Simulation summary

monoclinic Al1 Ga4 In1 N6 (No. 8), neutral nitrogen interstitial (Nᵢ), 36-atom supercell
functional: DFT (PBEsol)
maximum displacement of a host atom from its unrelaxed position: 0.741 Å

cubic Ag1 Sn2 (111) (No. 225), 7.9 Å thick film
functional: optB86b-vdW
remark: doubtful: it includes the strain energy of another functional's geometry
specific surface energy: 0.6 J m⁻²

orthorhombic B1 N2 Sc1 (No. 26)
functional: DFT (PBEsol)
average ε∞: 7.388
isotropically averaged refractive index n(λ → ∞): 2.718

Os2P2NCl (Pc), (010) surface, 11.2 Å film
functional: SevenNet-l3i5+D3(BJ) (machine-learned potential)
specific surface energy: 0.3 J m⁻²

GaAl3N4 (P3m1)
functional: revPBE
calculated maximum gap around the Fermi energy: 3.615 eV
calculated energy of the lowest unoccupied state relative to the highest occupied state: 3.615 eV
measured: GaAl3N4 (alloy, P63mc): band gap = 5.2 eV (film, doped, 295 K, photoluminescence)

alpha-Ga₂O₃ (0001) (No. 167), 9.0 Å thick film
functional: DFT (PBEsol)
CBM depth below vacuum: 4.0 eV
measured: Ga2O3 (β): electron affinity = 4 eV (bulk)

kyanite (Al₂SiO₅), cadmium substitutional on aluminum (Cd_{Al}) (site 3 of 4), sublattice concentration 1/8
functional: PBEsol+D3
net spin magnetic moment per cell: 0.998 Bohr magnetons
maximum local spin moment: 0.220 Bohr magnetons

hexagonal ordered GaTe₀.₅Se₀.₅ (No. 186), neutral tellurium on the selenium site (Te_{Se}), 72-atom supercell
functional: r2SCAN+D3(BJ)
mean radial displacement of the defect's first coordination shell (positive outward): 0.089 Å
maximum displacement of a host atom from its unrelaxed position: 0.094 Å